DFT results

InGa2B2As5 in R3m
functional: PET-OMat-S (machine-learned potential)
remark: without LO-TO splitting
highest optical phonon frequency at Γ: 612 cm^-1

L11 PtCu, at 6 GPa
functional: rev-vdW-DF2
remark: without LO-TO splitting
highest optical phonon frequency at Γ: 247 cm^-1

WAlO4 in Cmmm, -4.5% uniaxial deformation along [001], cell otherwise fixed
functional: PET-OMat-S (machine-learned potential)
remark: doubtful: it relaxed to a cell whose proportions differ from the given one's by over 8%; without LO-TO splitting
highest optical phonon frequency at Γ: 872 cm^-1

WNi4 in R-3m
functional: PBEsol
remark: without LO-TO splitting
highest optical phonon frequency at Γ: 290 cm^-1

Ba2Ca2SiGeSe8 in Pm
functional: PBEsol
remark: without LO-TO splitting
highest optical phonon frequency at Γ: 438 cm^-1

In2AlPSb2 in Cm
functional: r²SCAN
remark: without LO-TO splitting
highest optical phonon frequency at Γ: 406 cm^-1

YZrAs in P4/nmm
functional: HSE06
remark: without LO-TO splitting
highest optical phonon frequency at Γ: 278 cm^-1

m-lanthanum orthoniobate, -1.6% strain applied along the [001] axis
functional: PBEsol
remark: without LO-TO splitting
highest optical phonon frequency at Γ: 785 cm^-1
experiment: LaNbO4 (C2/c): highest zone-centre phonon = 803 cm⁻¹ (at room temperature, by Raman spectroscopy, on a polycrystal)

hcp Ru in P63/mmc, +3% uniaxial strain along [0001], other dimensions held
functional: r²SCAN
remark: without LO-TO splitting
highest optical phonon frequency at Γ: 209 cm^-1

LiH4WNS4 in I-4
functional: r2SCAN+D3(BJ)
remark: without LO-TO splitting
highest optical phonon frequency at Γ: 3380 cm^-1

La3AlO in Pm-3m
functional: MACE-MPA-0 (machine-learned potential)
remark: without LO-TO splitting
highest optical phonon frequency at Γ: 270 cm^-1

AuCd2AlSe4 in I-42m, on the lattice of AgCd2AlSe4
functional: PET-MAD-S 1.6 (machine-learned potential)
remark: without LO-TO splitting
highest optical phonon frequency at Γ: 339 cm^-1

TeP2O6F2 in P-3
functional: rVV10
remark: without LO-TO splitting
highest optical phonon frequency at Γ: 1000 cm^-1

CsNaPdH2 in I4mm
functional: r2SCAN+D3(BJ)-ATM
remark: without LO-TO splitting
highest optical phonon frequency at Γ: 1772 cm^-1

Mg6ZrO8 in Fm-3m
functional: MACE-MPA-0 (machine-learned potential)
remark: without LO-TO splitting
highest optical phonon frequency at Γ: 652 cm^-1

RbCs2TeH in P4/mmm
functional: PBEsol
remark: without LO-TO splitting
highest optical phonon frequency at Γ: 647 cm^-1

LaBiO2Br2 in P4mm
functional: r²SCAN
remark: without LO-TO splitting
highest optical phonon frequency at Γ: 464 cm^-1

Na2YBiO4 in P2/m, at 2.5 GPa
functional: r²SCAN
remark: without LO-TO splitting
highest optical phonon frequency at Γ: 491 cm^-1

Cd2Al2Se3Te2 in P-3m1, in the Mg2Al2Se3Te2 lattice
functional: r2SCAN+D3(BJ)
remark: without LO-TO splitting
highest optical phonon frequency at Γ: 476 cm^-1

Sr4SnTe5 in I4/mmm, +1.5% uniaxial deformation along [001], cell otherwise fixed
functional: PBEsol
remark: without LO-TO splitting
highest optical phonon frequency at Γ: 132 cm^-1

La2PbSnO6 in R-3
functional: r²SCAN
remark: without LO-TO splitting
highest optical phonon frequency at Γ: 610 cm^-1

In4AsP3 in Pm-3m, +1% uniaxial strain along [110]
functional: PET-OMat-S (machine-learned potential)
remark: without LO-TO splitting
highest optical phonon frequency at Γ: 220 cm^-1

Ba2SrMn2O8 in R-3m, (0001)-plane biaxial strain: +1.5%
functional: MACE-MPA-0 (machine-learned potential)
remark: without LO-TO splitting
highest optical phonon frequency at Γ: 840 cm^-1

LuCoH6 in R-3m, in the LaCoH6 lattice
functional: GAM
remark: without LO-TO splitting
highest optical phonon frequency at Γ: 1790 cm^-1

BaSrAgBi in F-43m, at 4 GPa
functional: PBEsol+D3
remark: without LO-TO splitting
highest optical phonon frequency at Γ: 118 cm^-1

B2 cobalt monosilicide, (001) biaxial strain, ε_∥ = -2.25%, ε_⊥ = 0
functional: r²SCAN
remark: without LO-TO splitting
highest optical phonon frequency at Γ: 328 cm^-1
experiment: unstrained CoSi (P213): highest zone-centre phonon = 420 cm⁻¹ (single crystal, infrared reflectivity)

SrCaPt3Zn in R3m
functional: r²SCAN
remark: without LO-TO splitting
highest optical phonon frequency at Γ: 218 cm^-1

AgMg2AlO4 in I-42m
functional: r²SCAN
remark: without LO-TO splitting
highest optical phonon frequency at Γ: 738 cm^-1

Ti3VSi2 in Cmmm
functional: SevenNet-l3i5 (machine-learned potential)
remark: doubtful: it relaxed to a cell whose proportions differ from the given one's by over 8%; without LO-TO splitting
highest optical phonon frequency at Γ: 348 cm^-1

cubic rhenium(VI) oxide, at 6 GPa
functional: HSEsol
remark: without LO-TO splitting
highest optical phonon frequency at Γ: 782 cm^-1

LiCl2 in P-1
functional: PBEsol
remark: without LO-TO splitting
highest optical phonon frequency at Γ: 441 cm^-1

Ag2CaSnSe4 in I-42m
functional: PBEsol
remark: without LO-TO splitting
highest optical phonon frequency at Γ: 225 cm^-1